First-principles data

| Crystal | Space group | Case | Method | Remark | Result | observed |
|---|---|---|---|---|---|---|
| alpha-NiS | P63/mmc | +1% biaxial strain in the (0001) plane | RPBE | - | frequency of the lowest Γ-point optical mode (negative values denote imaginary frequencies) 76.88 cm^-1 | - |
| SrIn2SbP | P63mc | uniaxial strain ε = +1.5% along [0001] | PBE0@PBE | doubtful: the step to a band edge, which was taken from another method's bands, may not hold here | calculated smallest valence-to-conduction band gap at the same k-point 0.559 eV | - |
| K2SbNbO6 | Pmm2 | - | MACE-MPA-0 (machine-learned potential) | - | V/N 13 A^3/atom | - |
| copper(II) fluoride | Pbca | uniaxial strain ε = +1% along [100] | HSEsol | - | calculated E_gap 4.7 eV | - |
| wurtzite indium phosphide | - | - | PET-MAD-S 1.6 (machine-learned potential) | - | Voigt–Reuss–Hill shear modulus 29.77 GPa; VRH-averaged elastic modulus E 77.51 GPa; elastic modulus C11 108.0 GPa; elastic modulus C12 49.77 GPa; elastic modulus C13 35.68 GPa; elastic modulus C33 128.8 GPa | InP (F-43m): shear modulus 34.3 GPa (isotropic average of measured elastic constants), Young's modulus 86 GPa |
| Sn3Si4C5Ge2 | Cm | under an applied pressure of 3 GPa | r2SCAN | - | V/N 15 A^3/atom | - |
| ScTi4TaGa8 | C2/m | - | LAK | doubtful: it includes the strain energy of another functional's geometry | ΔEf -0.4 eV atom⁻¹ | - |
| Zr2Te3 | R-3 | uniaxial strain ε = +1.5% along [0001] | MACE-MPA-0 (machine-learned potential) | - | V/N 29 A^3/atom | - |
| ordered Cd0.5Hg0.5Se | P-4m2 | - | HSE06 | - | calculated E_gap 0.6 eV | - |
| NiFe | C2/m | uniaxial strain ε = +1.6% along [001] | PBEsol | - | D(E) averaged from about 0.2 eV below to about 0.2 eV above EF 0.887 states/eV per atom; Fermi velocity averaged over the Fermi surface 3.017 10⁵ m/s; spin polarisation of the electronic states near the Fermi level -60.84 %; maximum local spin moment 2.609 Bohr magnetons | unstrained Fe0.5Ni0.5 (alloy, Fm-3m): ordered moment 2.54 μB (single crystal, for Fe, 300 K, disordered, neutron scattering) |
| CuBiNF | P3m1 | - | MS2 | - | V/N 17 A^3/atom | - |
| CoRh | P4/mmm | - | PBE | - | magnetization M 0.9 μB/atom | - |
| NaBaCoF6 | Cc | - | PBE+U | - | ΔEf -3.1 eV atom⁻¹ | - |
| Al6PAs5 | Cm | - | r²SCAN+D3(BJ) | doubtful: it includes the strain energy of another functional's geometry | ΔEf -0.6 eV atom⁻¹ | - |
| AlYO3 | P3m1 | - | SevenNet-0 (machine-learned potential) | - | ΔEf -3.0 eV atom⁻¹ | AlYO3 (perovskite, Pnma): formation enthalpy -1813.4 kJ/mol (298 K) |
| RuNi | P4/mmm | shear strain of +4.5% between the [001] and [100] directions | PET-OMAD-S (machine-learned potential) | - | E_strain 13.32 meV per atom; shear component of the stress tensor 7.952 GPa | - |